Calculated properties

α-trisilicon tetranitride [P31c], carbon incorporated on the nitrogen sublattice (site 2 of 4), 1 out of 16 by DFT-PBE -> ΔE_sub 3.02 eV
half-Heusler TiNiSi by SevenNet-l3i5 (machine-learned potential) -> lowest optical phonon frequency at Γ (imaginary shown as negative) 282.0 cm^-1
H₂CdO₂, neutral oxygen vacancy in a sheet, 35-atom supercell by PBE0@PBE (remark: doubtful) -> ionization potential (IP) 5.73 eV
calcium metavanadate (CaV₂O₆) [C2/m], neutral oxygen vacancy (site 1 of 3), 27-atom supercell by DFT-PBE (remark: doubtful) -> maximum atom-resolved spin moment 0.435 μ_B
WP2 [C2/m] by optB88-vdW -> electronic DOS in a window of about ±0.4 eV centered on the Fermi energy 0.328 states/eV per atom
WTi3Si3Ge [Pm], neutral Si vacancy (next to 4 Ge, 2 Si, 4 Ti and 2 W), 32-atom cell, from the pure elements by DFT-PBE -> E_f 2.44 eV
TaW₂C₃ [P-6m2], neutral tungsten vacancy, supercell size: 24 atoms, reference: pure elements by DFT-r2SCAN -> E_f 6.01 eV
SnGeSSe(11-20) [R3m], 6.0-Å-thick slab by HSE06@PBE -> calculated energy band gap 1.26 eV
romarchite (stannous oxide), two-dimensional crystal, 2-layer by DFT (LDA) -> cleaving energy 0.49 J m-2
LaBCO (Ba₂LaCu₃O₇) [Pmmm], nitrogen incorporated on the oxygen sublattice (site 2 of 4), 14.3% N doping by rSCAN -> electronic DOS in a window of about ±0.4 eV centered on the Fermi energy 0.408 states/eV per atom
ScGa2PO7 [Cm] by SevenNet-0 (machine-learned potential) (remark: doubtful: the cell and its end members may not have kept one structure) -> enthalpy of mixing ΔH_mix from the R3m end members Ga₃PO₇ and Sc₃PO₇ -5.795 meV/atom
BiSbTe3 [C2/m] by DFT (LDA) (remark: doubtful: it includes the strain energy of another functional's geometry) -> E_form -0.15 eV/atom
D03 triiron silicide(110), 7.9-Å-thick slab by DFT-PBE -> electronic DOS in a window of about ±0.2 eV centered on the Fermi energy 0.929 states/eV per atom, spin polarization around the Fermi energy -33.95 %, maximum atom-resolved spin moment 2.610 μ_B
HfCoNiSi₂(100) [I-4m2], 7.5-Å-thick slab by vdW-DF-cx -> E_vac − E_F 4.32 eV
indium(III) antimonide (InSb), (110)-oriented surface, 9.4-Å-thick slab by PBE+D3 -> calculated energy band gap 0.70 eV [experiment: bulk InSb (zinc blende, F-43m): band gap = 0.24 eV]
RhAl₃ [P4/mmm] by MACE-MPA-0 (machine-learned potential) -> average volume per atom 15.2 Å³ per atom
lanthanum(III) sulfide (La₂S₃) [Pnma], (010)-oriented surface, 8.2-Å-thick slab by DFT (LDA) -> calculated energy band gap 1.55 eV [experiment: bulk La2S3 (phase not stated): band gap = 2.77 eV]
orthorhombic NiGe [Pnma] by DFT-PBEsol -> E_form -0.38 eV/atom
Ga₄AsP₃ [P-43m] by PET-OMAD-S (machine-learned potential) -> average volume per atom 20.7 Å³ per atom
In₂NP(11-20) [P3m1], 7.6-Å-thick slab by PBE+D3(BJ) -> ionization potential (IP) 5.24 eV
W₂S₅O [I4/mmm] by DFT-PBEsol -> E_form -0.35 eV/atom
Li₄CaMgSi₂ [R3m], neutral lithium vacancy (next to 4 Li, 3 Mg and 3 Si), supercell size: 32 atoms, reference: pure elements by DFT-PBEsol -> E_f 0.48 eV
PdPtTe₂(11-20) [R3m], 6.0-Å-thick slab by DFT-PBEsol -> E_vac − E_F 4.86 eV
W2Se3Te [C2/m], sheet, 2 layers by rev-vdW-DF2 -> mean NN distance 2.575 Å, thickness between the outermost atoms 10.29 Å, mean interlayer distance 6.570 Å